First-principles data

| Compound | Space group | Case | Functional | Result | experimental value |
|---|---|---|---|---|---|
| HfTiW2C3 | Cm | - | r2SCAN | D(E) averaged from about 0.2 eV below to about 0.2 eV above E_F 0.359 states/eV per atom | - |
| C15 ZrMo₂ | - | - | PBEsol | D(E) averaged from about 0.2 eV below to about 0.2 eV above E_F 0.556 states/eV per atom; VRH shear modulus G 59.91 GPa; polycrystalline Young's modulus (Hill) 163.6 GPa; C11 271.0 GPa; C12 168.5 GPa; C44 66.49 GPa | shear modulus 66.1 GPa (longitudinal and transverse sound velocities) |
| hexagonal BaPt₃Cu₂ | P6/mmm | +2.4% uniaxial strain along [0001] | r²SCAN+SOC | D(E) averaged from about 0.2 eV below to about 0.2 eV above E_F 0.412 states/eV per atom; strain energy per atom 5.319 meV per atom; uniaxial stress (+ tensile, − compressive) 4.263 GPa | - |
| trigonal Hf₂NbS₃Te₃ | P3m1 | -1% biaxial strain in the (0001) plane | r²SCAN+D3(BJ) | D(E) averaged from about 0.2 eV below to about 0.2 eV above E_F 0.473 states/eV per atom; strain energy per atom 2.174 meV per atom; mean biaxial stress (tension positive) -1.262 GPa | - |
| VIrRhCo | Pmmm | at 8 GPa | HSE06 | D(E) averaged from about 0.2 eV below to about 0.2 eV above E_F 0.332 states/eV per atom; avg. Fermi velocity v_F 5.866 10⁵ m/s | - |
| A15 Nb3Pt | Pm-3n | - | PBEsol | D(E) averaged from about 0.2 eV below to about 0.2 eV above E_F 1.265 states/eV per atom | - |
| trigonal SrCdCu₂As₂ | P3̄m1 | - | WC | D(E) averaged from about 0.2 eV below to about 0.2 eV above E_F 0.155 states/eV per atom | - |
| tetragonal RhTi₄Al₅ | P4/mmm | - | BEEF-vdW | D(E) averaged from about 0.2 eV below to about 0.2 eV above E_F 0.841 states/eV per atom; VRH shear modulus G 72.06 GPa; polycrystalline Young's modulus (Hill) 180.9 GPa; C11 222.7 GPa; C12 55.53 GPa; C13 98.70 GPa | - |
| hexagonal TaMo₂Te₆ | P6̄m2 | - | rev-vdW-DF2 | D(E) averaged from about 0.2 eV below to about 0.2 eV above E_F 0.381 states/eV per atom | - |
| hexagonal LaPt | P6₃/mmc | - | r2SCAN | D(E) averaged from about 0.2 eV below to about 0.2 eV above E_F 0.544 states/eV per atom; avg. Fermi velocity v_F 5.561 10⁵ m/s | - |
| GeSiC2 | R3m | at 4.5 GPa | r2SCAN | D(E) averaged from about 0.2 eV below to about 0.2 eV above E_F 0.165 states/eV per atom | - |
| tetragonal BaIn₆Pb₂ | P4/mmm | - | LDA | D(E) averaged from about 0.2 eV below to about 0.2 eV above E_F 0.538 states/eV per atom | - |